Computed values

We ran vdW-DF3-opt2 on HfTe3 (space group P21/m) and found that its volume per atom is 29 Å³/atom. We ran r²SCAN on CuAlSi$_{2}$P$_{4}$ (space group I$\bar{4}$) and found that its volume per atom is 18 Å³/atom. We ran r²SCAN on Cs2VSe3 (space group Cmcm) and found that its volume per atom is 35 Å³/atom. We ran r2SCAN+rVV10 on In$_{4}$C$_{6}$Te$_{5}$ (space group P3m1) and found that its volume per atom is 25 Å³/atom. We ran r²SCAN on BaIr2Sn2 (space group P4/nmm) and found that its volume per atom is 23 Å³/atom. When LuCuO$_{3}$ (space group Pnma) is calculated with r2SCAN+U, the volume per atom is 10 Å³/atom. When MgBeMn$_{2}$Al$_{4}$Mo$_{3}$O$_{16}$ (space group P3m1) is calculated with HSE06, the volume per atom is 10 Å³/atom. We ran r²SCAN on ZnHfN$_{2}$ (space group Pna2$_{1}$) and found that its volume per atom is 13 Å³/atom. We ran r2SCAN+rVV10 on hafnium oxysulfide (space group Pnma) and found that its volume per atom is 14 Å³/atom. When ScZrCu$_{2}$ (space group Fm$\bar{3}$m) is calculated with r²SCAN, the volume per atom is 17 Å³/atom. When KSb$_{3}$S$_{5}$ (space group P2$_{1}$/c) is calculated with r2SCAN+rVV10, the volume per atom is 26 Å³/atom. When Li6C3Cl2 (space group P21/c) is calculated with HSE06, the volume per atom is 13 Å³/atom. We ran r²SCAN on MgCu$_{2}$HgSn$_{2}$ (space group P$\bar{4}$m2) and found that its volume per atom is 20 Å³/atom. We ran r2SCAN+rVV10 on Sc2GaAl (space group Fm-3m) and found that its volume per atom is 19 Å³/atom. When Cs$_{4}$Mg$_{3}$Br$_{4}$Cl$_{6}$ (space group I4/mmm) is calculated with r²SCAN, the volume per atom is 30 Å³/atom. When Ti$_{3}$GeN (space group Cmcm) is calculated with r²SCAN, the volume per atom is 13 Å³/atom. When BaTaNbO$_{6}$ (space group P$\bar{3}$) is calculated with r2SCANh, the volume per atom is 16 Å³/atom. When hexagonal Mn$_{3}$Ge is calculated with r²SCAN, the volume per atom is 14 Å³/atom. When Zr3O4 (space group Amm2) is calculated with GGA-PBEsol, the volume per atom is 12 Å³/atom. When fergusonite lutetium orthoniobate (space group C2/c) is calculated with r²SCAN, the volume per atom is 12 Å³/atom. We ran r2SCAN+rVV10 on Li$_{2}$MgGe$_{3}$ (space group Cmcm) and found that its volume per atom is 18 Å³/atom. When Cs3Ag (space group P-6m2) is calculated with r²SCAN, the volume per atom is 92 Å³/atom. When Ge$_{5}$Te$_{6}$ (space group Cc) is calculated with r²SCAN, the volume per atom is 34 Å³/atom. When NaBi3O6 (space group R3) is calculated with r2SCANh, the volume per atom is 15 Å³/atom. We ran r²SCAN on Mg$_{3}$Al$_{3}$B$_{10}$O (space group R3m) and found that its volume per atom is 9 Å³/atom. When Cs$_{3}$(P$_{2}$O$_{2}$F$_{10}$)(PF$_{6}$) (space group P$\bar{1}$) is calculated with r2SCAN+rVV10, the volume per atom is 15 Å³/atom. When TcIrSi3 (space group Pbcn) is calculated with r²SCAN, the volume per atom is 14 Å³/atom. When SnSiO4 (space group I41/amd) is calculated with r²SCAN, the volume per atom is 11 Å³/atom. We ran r²SCAN on CoPtP4 (space group P21/c) and found that its volume per atom is 14 Å³/atom. In the lab, TlInS2 (R-3m) shows a volume of 23.39 Å³/atom (diffraction). When thallium indium sulfide-II (space group R$\bar{3}$m) is calculated with r2SCAN+rVV10, the volume per atom is 24 Å³/atom. We ran r2SCAN+rVV10 on Ca9Sn3Si4O16I8 (space group P1) and found that its volume per atom is 20 Å³/atom. When K$_{8}$Ba$_{7}$Cu$_{8}$O$_{15}$ (space group Pm) is calculated with r2SCAN+U, the volume per atom is 20 Å³/atom.